Calculated properties

trigonal Al<sub>13</sub>Ba<sub>7</sub> [P-3m1], substitutional In on the Al site (11-fold site), 1-in-26 replacement by r2SCAN → unit cell dimension a 6.065 Å, unit-cell edge length c 17.27 Å, average bond length at the dopant site (11 nearest neighbors) 3.255 Å, lattice volume change on a per-atom basis 0.727 %
orthorhombic NbYN<sub>2</sub> [Pnma] by r2SCAN → unit cell dimension a 5.659 Å, unit-cell parameter b 3.249 Å, unit-cell edge length c 10.96 Å
MgAg2SnTe4 [I-4] by r2SCAN → unit cell dimension a 6.530 Å, unit-cell edge length c 12.65 Å
rhombohedral Al<sub>2</sub>BiLaO<sub>6</sub> [R3], substitutional Pb on the Bi site, 1-in-4 replacement by r2SCAN → unit cell dimension a 5.371 Å, unit-cell edge length c 13.15 Å, average bond length at the dopant site (6 nearest neighbors) 2.453 Å, lattice volume change on a per-atom basis -0.084 %
tetragonal Hg<sub>3</sub>SnSe<sub>4</sub> [I-42m], substitutional In on the Sn site, 1-in-4 replacement by r2SCAN → unit cell dimension a 6.301 Å, unit-cell edge length c 12.61 Å, average bond length at the dopant site (4 nearest neighbors) 2.676 Å, lattice volume change on a per-atom basis -0.835 %
tetragonal CdBeO<sub>2</sub> [I-42d], substitutional N on the O site, dopant: N, 3.12% by HSE06 → unit cell dimension a 4.622 Å, unit-cell edge length c 7.785 Å, average bond length at the dopant site (2 nearest neighbors) 1.719 Å, lattice volume change on a per-atom basis 0.400 %
hexagonal GaPt<sub>2</sub>Mg [P6<sub>3</sub>/mmc] by r2SCAN → unit cell dimension a 4.242 Å, unit-cell edge length c 8.522 Å
rhombohedral AlInS<sub>3</sub> [R3c] by r2SCAN → unit cell dimension a 6.321 Å, unit-cell edge length c 16.90 Å, theoretical density 4.054 g cm⁻³, ⟨d<sub>NN</sub>⟩ 2.424 Å, average bond length from In to its 6 closest atoms 2.616 Å
orthorhombic Co<sub>5</sub>IrSc<sub>6</sub> [Cmmm] by r2SCAN → unit cell dimension a 4.464 Å, unit-cell parameter b 13.39 Å, unit-cell edge length c 6.306 Å, theoretical density 6.667 g cm⁻³, ⟨d<sub>NN</sub>⟩ 2.718 Å, shortest interatomic distance 2.714 Å
RbAuBr4 [P21/c] by HSE06 → unit cell dimension a 7.642 Å, unit-cell parameter b 6.347 Å, unit-cell edge length c 10.85 Å, theoretical density 4.511 g cm⁻³, ⟨d<sub>NN</sub>⟩ 2.642 Å, conventional unit-cell parameter β 122.6 degrees; vs experimental value: RbAuBr4 (phase not stated): density 4.92 g/cm³ (pycnometry)
orthorhombic ordered Sc<sub>0.5</sub>In<sub>0.25</sub>Ga<sub>0.25</sub>N [Pmmm], substitutional C on the N site (next to 2 Ga and 4 Sc), 1-in-16 replacement by r2SCAN → unit cell dimension a 3.164 Å, unit-cell parameter b 4.535 Å, unit-cell edge length c 6.349 Å, average bond length at the dopant site (6 nearest neighbors) 2.211 Å, lattice volume change on a per-atom basis 1.155 %
rhombohedral TbRbS<sub>2</sub> [R-3m] by PBEsol → unit cell dimension a 4.039 Å, unit-cell edge length c 22.64 Å; vs experimental value: a = 4.08, c = 22.874 Å (293 K, diffraction)
trigonal Bi<sub>2</sub>AgPt [P-3m1] by r2SCAN → unit cell dimension a 4.453 Å, unit-cell edge length c 5.714 Å, theoretical density 12.20 g cm⁻³, ⟨d<sub>NN</sub>⟩ 2.852 Å, shortest interatomic distance 2.850 Å
OsCl4 [Cmmm], V substituting for Os, 1 in 6 by r2SCAN+D3(BJ) → unit cell dimension a 7.960 Å, unit-cell parameter b 8.355 Å, unit-cell edge length c 3.562 Å, average bond length at the dopant site (6 nearest neighbors) 2.330 Å, lattice volume change on a per-atom basis 0.042 %
tetragonal AlY<sub>2</sub>CaO [P4/mmm] by r2SCAN → unit cell dimension a 4.750 Å, unit-cell edge length c 4.712 Å
rhombohedral BaTiO3 [R3m], Sr substituting for Ba, 1 in 7 by r2SCAN → unit cell dimension a 5.657 Å, unit-cell edge length c 6.964 Å, average bond length at the dopant site (12 nearest neighbors) 2.805 Å, lattice volume change on a per-atom basis -1.213 %